Zr$_{4}$W$_{3}$N$_{7}$ (#12) | PET-MAD-S 1.6 (machine-learned potential) | formation energy per atom: -1.04 eV per atom
Ca3Ga (Fm-3m), at 6 GPa | r2SCAN | electronic DOS in a window of about ±0.2 eV centered on the Fermi energy: 0.715 states/eV per atom | mean magnitude of the group velocity on the Fermi surface: 3.493 10⁵ m/s
tetragonal BaTiO3 (P4mm), at 8 GPa | GW (G0W0@PBE) | computed electronic band gap: 3.23 eV; vs measured: BaTiO3 (P4mm) at ambient pressure: band gap = 3.3 eV
SnPtTe$_{4}$, two-dimensional structure, +3.6% biaxial strain in its plane | HSE03 | computed lowest direct bandgap: 0.776 eV
Pb$_{2}$Zr$_{2}$N$_{3}$F$_{3}$ (#47) | PBE | formation energy per atom: -1.48 eV per atom
Cu$_{2}$ZnSnS$_{4}$ (CZTS) (#121) | PBEsol | bulk elastic modulus: 80 GPa; vs measured: Cu2ZnSnS4 (ordered kesterite, I-4): bulk modulus = 74 GPa (300 K, high-pressure powder XRD)
rock-salt magnesium oxide | PBE0@PBE | computed electronic band gap: 6.92 eV; vs measured: band gap = 7.77 eV
InAlNSb (#8) | optB86b-vdW | electronic DOS in a window of about ±0.2 eV centered on the Fermi energy: 0.256 states/eV per atom
La$_{2}$HfN$_{2}$Te$_{2}$ (#187) | PBE | electronic DOS in a window of about ±0.2 eV centered on the Fermi energy: 0.507 states/eV per atom
NaAs (#19) | PET-OMat-S (machine-learned potential) | volume: 24.9 Å³/atom
BaPbHf$_{2}$O$_{6}$ (#25) | PBEsol | bulk elastic modulus: 161 GPa
PtNiCu$_{6}$ (#123), +4.5% biaxial strain in the (001) plane, other dimensions held | EAM (force field) | total energy per atom referenced to zero strain: 34.24 meV atom⁻¹ | mean biaxial stress (tension positive): 8.603 GPa
ZrMoO$_{5}$ (#6) | PBEsol (remark: doubtful) | m$_{e}$*: 0.66 mₑ
ordered Hf$_{0.5}$Zr$_{0.5}$N (#123) | PBEsol | volume: 11.6 Å³/atom
KAlZr$_{2}$O$_{6}$ (#38), started as Cm | MACE-MPA-0 (machine-learned potential) | volume: 19.0 Å³/atom
CuBiSe$_{2}$ (#160) | SevenNet-0 (machine-learned potential) | volume: 28.0 Å³/atom